Computed values

At the HSE03 level, ZrTiPt in P4/nmm shows a theoretical band gap E$_g$ of 0.0 eV.

At the HSE06 level, Pt2Cd2SSe3 in R3m shows a theoretical band gap E$_g$ of 0.0 eV.

According to r²SCAN+rVV10, ordered Hf$_{0.5}$Zr$_{1.5}$ZnIn in I4mm has a theoretical band gap E$_g$ of 0.0 eV.

At the HSE06 level, Ag$_2$GaBTe$_2$Se$_2$ in C2 shows a theoretical band gap E$_g$ of 1.7 eV.

At the rVV10 level, W$_2$TiMoTe$_8$ in Pmm2 shows a theoretical band gap E$_g$ of 0.0 eV.

According to optB88-vdW, CdGaSbTe in R3m has a theoretical band gap E$_g$ of 0.0 eV.

According to QSGW, H$_4$NF in P$\bar{4}$3m has a theoretical band gap E$_g$ of 12.0 eV.

According to HLE17, α-Mg$_2$C$_3$ has a theoretical band gap E$_g$ of 2.2 eV.

According to HISS, MgIr$_2$ in Fd$\bar{3}$m has a theoretical band gap E$_g$ of 0.0 eV.

At the r2SCAN level, Y$_{10}$BC in C2/m shows a theoretical band gap E$_g$ of 0.0 eV.

At the evGW0@r²SCAN level, K$_2$MgZrS$_4$ in P2/m shows a theoretical band gap E$_g$ of 3.0 eV.

At the HSE06 level, Li2HgSiSe2Te2 in Fmm2 (+1.2% shear strain between [010] and [100]) shows a theoretical band gap E$_g$ of 1.4 eV.

At the r2SCAN level, LaZrAu2Ge2 in P-3m1 shows a theoretical band gap E$_g$ of 0.0 eV.

At the HSE06 level, YNi$_4$Ge in Cmmm shows a theoretical band gap E$_g$ of 0.0 eV.

According to HSE06, Li$_2$PbGeSe$_2$S$_2$ in Fmm2 has a theoretical band gap E$_g$ of 2.7 eV.

According to evGW0@r²SCAN, hexagonal La$_2$O$_3$ in P$\bar{3}$m1 (sheared by +3.6% between the [0001] and [11$\bar{2}$0] axes) has a theoretical band gap E$_g$ of 5.7 eV. Experimentally, unstrained La2O3 (P-3m1) has a band gap of 5.4 eV.

According to SCAN, cubic ZnSe (+0.5% [110] uniaxial strain) has a theoretical band gap E$_g$ of 1.8 eV. In experiments on unstrained ZnSe (F-43m), the band gap is 2.69 eV (bulk, UV-Vis absorption).

At the CAM-B3LYP level, Rb$_2$SeO$_2$F$_4$ in I4/m (in the Rb$_2$TeO$_2$F$_4$ lattice) shows a theoretical band gap E$_g$ of 8.4 eV.

At the rVV10 level, As$_3$PSe$_6$ in Pm (remark: doubtful: the gap is so narrow that the bands may be crossed or inverted) shows a theoretical band gap E$_g$ of 0.1 eV.

According to r²SCAN+rVV10, marcasite-type RuSb2 in Pnnm (remark: doubtful: the gap is so narrow that the bands may be crossed or inverted) has a theoretical band gap E$_g$ of 0.1 eV. Experiment gives it a band gap of 0.29 eV (marcasite, single crystal, electrical resistivity).

According to HSE06, CsKMnF$_2$Cl$_4$ in I$\bar{4}$m2 has a theoretical band gap E$_g$ of 2.1 eV.

At the LDA level, K$_2$SnTaO$_6$ in Fm$\bar{3}$m shows a theoretical band gap E$_g$ of 0.0 eV.

According to evGW0@r²SCAN, Rb2InBiBr6 in R3 has a theoretical band gap E$_g$ of 3.2 eV.

At the evGW0@r²SCAN level, ordered Ba$_{0.5}$Ca$_{0.5}$AgAs$_{0.5}$P$_{0.5}$ in C2/m shows a theoretical band gap E$_g$ of 0.3 eV.

According to HSE06, LiRuF6 in P312 (+2.4% biaxial strain in the (0001) plane, other dimensions held) has a theoretical band gap E$_g$ of 3.6 eV.

According to HISS, TiRh$_2$ in Cmmm has a theoretical band gap E$_g$ of 0.0 eV.

At the HSE06 level, NbRhGe in F$\bar{4}$3m (+1.5% uniaxial deformation along [110], cell otherwise fixed) shows a theoretical band gap E$_g$ of 1.3 eV.

According to r²SCAN+SOC, ordered Sc$_2$P$_{0.5}$As$_{0.5}$Bi in P2/m has a theoretical band gap E$_g$ of 0.0 eV.

At the PBEsol level, Ga$_5$AlN$_6$ in P3m1 shows a theoretical band gap E$_g$ of 1.9 eV.

At the GW (G₀W₀@HSE06) level, MnScAlS$_2$Se$_2$ in P1 shows a theoretical band gap E$_g$ of 4.0 eV.

According to r2SCAN, ZrAgAl in P-6m2 (+1.5% uniaxial strain along [0001]) has a theoretical band gap E$_g$ of 0.0 eV.

At the PBEsol+DMFT level, Heusler FeCo$_2$Ge (+1.2% [110] uniaxial strain) shows a theoretical band gap E$_g$ of 0.0 eV.